At the r²SCAN level, K3Na2AlGe2S8 (space group P-1) shows a volume of 26.3 Å³ per atom.

At the r²SCAN level, HfOs (space group Pm-3m) shows a volume of 17.1 Å³ per atom. Measurements on it find a volume of 16.99 Å³/atom (diffraction).

At the r²SCAN level, KZn2Sb2 (space group I4/mmm) shows a volume of 27.7 Å³ per atom.

According to r²SCAN, GeO2 (space group C2/c) has a volume of 13.2 Å³ per atom. Experimentally, GeO2 (P42/mnm) has a volume of 9.26 Å³/atom (diffraction).

At the r²SCAN level, Hf2Ni4Cu (space group C2/m) shows a volume of 13.4 Å³ per atom.

According to HSEsol, BaSr5Zn6(CN2)12 (space group C222) has a volume of 12.7 Å³ per atom.

At the r²SCAN level, KBaNb2O5F (space group P4/mmm) shows a volume of 13.7 Å³ per atom.

At the r²SCAN+rVV10 level, NH4In4IBr4 (space group Cm) shows a volume of 24.1 Å³ per atom.

At the r²SCAN level, Cs4MgBi2 (space group P21/c) shows a volume of 53.8 Å³ per atom.

At the r²SCAN+rVV10 level, Y2Be2(BO3)3(OH)·H2O (space group P1) shows a volume of 9.7 Å³ per atom.

According to r²SCAN+rVV10, Zr2Ni2InBi (space group I-42d) has a volume of 19.4 Å³ per atom.

According to r²SCAN, ScZrTa2N4 (space group P-3m1) has a volume of 11.0 Å³ per atom.

At the r²SCAN level, LaGaN2 (space group Pmmn) shows a volume of 13.8 Å³ per atom.

At the HSE06 level, Al2S3 (space group R-3c) shows a volume of 17.1 Å³ per atom.

At the r²SCAN level, KNiIr2S6 (space group P-31m) shows a volume of 23.8 Å³ per atom.

According to r²SCAN, Li5ZnN4 (space group P4/m) has a volume of 8.4 Å³ per atom.

According to r²SCAN, MnPd5 (space group Cmmm) has a volume of 14.9 Å³ per atom.

At the rev-vdW-DF2 level, Tl2MgSe2 (space group R-3m) shows a volume of 28.1 Å³ per atom.

According to HSE06, Mn5GeO12 (space group Cmmm) has a volume of 9.1 Å³ per atom.

At the HSE06 level, HfO2 (space group Pbcn) (no spin) shows a volume of 12.3 Å³ per atom. Experiment gives HfO2 (P21/c) a volume of 11.53 Å³/atom (diffraction).

According to r²SCAN+rVV10, CsGaSO3Cl3F (space group P1) has a volume of 23.6 Å³ per atom.

At the r²SCAN level, Zn3BeAl8O16 (space group P-4m2) shows a volume of 9.1 Å³ per atom.

At the r²SCAN level, La3Ni3Si7 (space group Amm2) shows a volume of 17.6 Å³ per atom.

According to HSE06, AgScTe2 (space group C2/m) has a volume of 29.3 Å³ per atom.